Simulation summary

formula	symmetry	functional	ΔE_f [eV/atom]	observed
trigonal InGaNAs	P3m1	PBEsol	0.03	-
monoclinic ordered Mg0.5Zn0.5O	Cm	LDA	-2.36	-
tetragonal ordered SrZr0.5Ti0.5O3	I4/m	PBEsol	-3.30	-
RhO2	P42/mnm	PBE	-0.76	formation enthalpy -244.9 kJ/mol, or -0.8462 eV/atom (powder, 298.15 K, solid-state EMF cell)